Simulation summary

Calculations on a two-dimensional (2D) nanosheet of Br4CdPb (P2/m, monoclinic) (1L) with HSE06@PBE yield a calculated band gap of 3.81 eV.
Calculations on a two-dimensional (2D) nanosheet of boron arsenide (P63/mmc, hexagonal) (3-layer slab) with HSE yield a calculated band gap of 0.40 eV. When bulk BAs (zincblende, F-43m) is measured, the band gap is 1.83 eV (single crystal, UV-Vis transmission).